Computed values

crystal, symmetry, system, theory, result, measured
AlLa2KSe5, No. 140, -, DFT (r2SCAN), energy of formation -1.86 eV per atom, -
Mg38PbO39, No. 87, -, DFT (r2SCAN), net moment 0.00 μB per atom, -
WO3, P6mm, -, r²SCAN+U, volume 15.2 Å³ per atom, WO3 (P21/c): volume = 13.24 Å³/atom (diffraction)
(103)-oriented InNiSb2 surface, No. 122, non-spin-polarized, r²SCAN+rVV10, surface energy 0.42 J/m², -
CuPSe2, No. 60, -, r²SCAN+rVV10, volume 21.5 Å³ per atom, -
Ge3Mo2O9, No. 2, -, r²SCAN+U, bulk modulus 204 GPa, -
CsKSe2, Pmc21, -, "r²SCAN+rVV10, for its lowest face", surface energy 0.24 J/m², -
Be2CdMgS4, No. 82, -, DFT (r2SCAN), volume 18.6 Å³ per atom, -
TiFe2Si, No. 8, -, DFT (r2SCAN), largest atomic moment 2.95 μB; magnetisation 0.73 T; size of the spin polarisation at Fermi level 21 %; lead of parallel spins over the best other order 12 meV per magnetic atom, -
MnMo7Ge8Si8, No. 107, -, DFT (r2SCAN), density 7.54 g/cm³; energy above competing phases 89 meV/atom; cohesive energy 4.84 eV/atom; states at Fermi level 0.09 per eV per atom, -
NiGa15AlSn7O40, P1, -, r²SCANh, computed band gap 2.58 eV, -
Ga5Bi3O12, No. 161, -, r²SCAN+rVV10, net moment 0.00 μB per atom, -
SnGe25Si14, No. 81, -, DFT (r2SCAN), shear modulus 59 GPa; Young's modulus 142 GPa, -
CeTl2O3, No. 12, -, hybrid DFT (HSE06), computed least direct gap 2.01 eV; computed band gap with spin-orbit coupling 1.89 eV, -
Y3Ga3Mo2O12, Ia-3d, -, DFT (r2SCAN), net moment 0.00 μB per atom, -
Ge23MoN32, No. 166, -, r²SCANh, energy of formation -0.05 eV per atom, -
Mg9Sb2PN3, No. 123, -, DFT (r2SCAN), bulk modulus 90 GPa, -
Fe6Co3Sn7Ge2, P6/mmm, -, DFT (PBEsol), density 8.58 g/cm³; states at Fermi level 0.73 per eV per atom, -
Co2FeHf, No. 123, -, DFT (r2SCAN), density 10.65 g/cm³; energy above competing phases 84 meV/atom; cohesive energy 5.35 eV/atom; states at Fermi level 0.30 per eV per atom, -
YLa3Cs4Se8, No. 166, -, DFT (r2SCAN), volume 35.5 Å³ per atom, -
La12BiMg3Al5Se27, P3, -, DFT (r2SCAN), net moment 0.00 μB per atom, -
Hf5Si4, No. 92, -, DFT (r2SCAN), shear modulus 95 GPa; Young's modulus 237 GPa, -
KNbO2, R3m, -, DFT (r2SCAN), energy of formation -2.31 eV per atom, -
Sc2ZrC2, R-3m, -, r²SCAN+rVV10, net moment 0.00 μB per atom, -